We ran DFT (r2SCAN) on AlH3 in Pnnm and found that its volume is 9 Å³ per atom. Experimentally, it has a volume of 9.52 Å³/atom (293 K, diffraction).